- CuTaPS5 in P-1: HSE06 calculated minimum direct band gap 1.06 eV, calculated band gap with SOC 1.05 eV, calculated E_g^dir (with SOC) 1.05 eV
- KGdW2O8 in C2/c: r²SCAN calculated minimum direct band gap 4.16 eV, calculated band gap with SOC 4.12 eV [lab value: band gap 4.05 eV]
- C6H12N2O8S2 in P-1: r²SCAN+rVV10 calculated minimum direct band gap 4.67 eV
- Bi3SeCl7 in P3m1: HSE06 calculated minimum direct band gap 3.51 eV, calculated band gap with SOC 2.42 eV, calculated E_g^dir (with SOC) 2.73 eV
- C3H9AlCl3P in P2_1/m: HSE06 calculated minimum direct band gap 7.16 eV, calculated band gap with SOC 6.78 eV
- Y2In3NpTe6 in C2/m: HSE06 calculated minimum direct band gap 0.38 eV
- Ag2InAlTe4 in I-4: GW (G₀W₀@r²SCAN) calculated minimum direct band gap 1.64 eV, spectral weight of the quasiparticle peak at the VBM 0.77, quasi-particle pole strength at the conduction band bottom 0.79, calculated band gap with SOC 1.46 eV, calculated E_g^dir (with SOC) 1.46 eV
- Rb3CdZn2F9 in P-3m1: HSE06 calculated minimum direct band gap 6.27 eV, calculated band gap with SOC 5.88 eV
- CsCoAsCl6 in C2: HSE06 calculated minimum direct band gap 3.73 eV
- CsCrF4 in P-62m: HSE06 calculated minimum direct band gap 5.08 eV
- Am(BH4)2 in Fdd2: HSE06 calculated minimum direct band gap 1.83 eV
- C8HKN4O2 in P2_1/c: HSE06 calculated minimum direct band gap 2.36 eV, calculated band gap with SOC 2.20 eV
- β-ruthenium tetraphosphide: r²SCAN calculated minimum direct band gap 1.50 eV [lab value: band gap 0.64 eV (h, triclinic, powder, 400 to 550 K, thermal gap, twice the resistivity activation energy, resistivity vs temperature)]
- SrCaTi2O6 in Cmcm: HSE06 calculated minimum direct band gap 3.59 eV, calculated band gap with SOC 3.57 eV
- NaCr2AmO8 in I-4m2: HSE06 calculated minimum direct band gap 2.28 eV
- C14H12ClIN2O3 in P-1: r²SCAN+rVV10 calculated minimum direct band gap 3.31 eV, calculated band gap with SOC 3.21 eV
- CoCr2Se3S in Cm: r²SCAN calculated minimum direct band gap 0.61 eV
- C12H8Cl2CoN4 in Fdd2: r²SCAN+rVV10 calculated minimum direct band gap 1.69 eV
- RbCr3Te5 in C2/m: r²SCAN+rVV10 calculated minimum direct band gap 0.41 eV, calculated band gap with SOC 0.00 eV
- silver chromate (Ag2CrO4) in Fd-3m: HSE06 calculated minimum direct band gap 2.50 eV, calculated band gap with SOC 2.44 eV [lab value: Ag2CrO4 (phase not stated): band gap 1.8 eV (approximate value)]
- TlCuAsBr6 in C2: HSE06 calculated minimum direct band gap 1.60 eV
- Ag2O in Cmcm: HSE06 calculated minimum direct band gap 1.99 eV, calculated band gap with SOC 0.84 eV [lab value: Ag2O (Pn-3m): band gap 1.2 eV (approximate value), band gap 1.46 eV (p-type)]
- CuPdGaO4 in Imma: HSE06 calculated minimum direct band gap 1.09 eV, calculated band gap with SOC 0.73 eV, calculated E_g^dir (with SOC) 1.04 eV
- Y2W2O9 in P2_1/c: HSE06 calculated minimum direct band gap 4.69 eV, calculated band gap with SOC 4.67 eV, calculated E_g^dir (with SOC) 4.67 eV
- C9H11N3O2S in Cc: HSE06 calculated minimum direct band gap 3.33 eV, calculated band gap with SOC 3.33 eV
- Li2CaCeBr8 in P-1: r²SCAN+rVV10 calculated minimum direct band gap 1.12 eV
- P2Te4O13 in P2_1/c: HSE06 calculated minimum direct band gap 4.51 eV, calculated band gap with SOC 4.43 eV, calculated E_g^dir (with SOC) 4.43 eV
- Sr3V2O8 in R-3m: GW (G₀W₀@r²SCAN) calculated minimum direct band gap 6.33 eV, spectral weight of the quasiparticle peak at the VBM 0.76, quasi-particle pole strength at the conduction band bottom 0.76, calculated band gap with SOC 6.15 eV, calculated E_g^dir (with SOC) 6.33 eV [lab value: band gap 3.45 eV (powder, 295 K, UV-visible diffuse reflectance), band gap 3.75 eV (powder, UV-vis diffuse reflectance)]
- C6H8N2O2S2 in P2_1/c: HSE06 calculated minimum direct band gap 4.02 eV, calculated band gap with SOC 3.96 eV
- Li2CePrO2Se2 in P4mm: HSE06 (remark: 4f levels left out) calculated minimum direct band gap 2.77 eV
- Nb3SeI4Cl3 in P3m1: HSE06 calculated minimum direct band gap 1.62 eV, calculated band gap with SOC 1.47 eV, calculated E_g^dir (with SOC) 1.56 eV
- K4ZrTe4 in P4_2/nmc: HSE06 calculated minimum direct band gap 2.93 eV, calculated band gap with SOC 2.85 eV, calculated E_g^dir (with SOC) 2.85 eV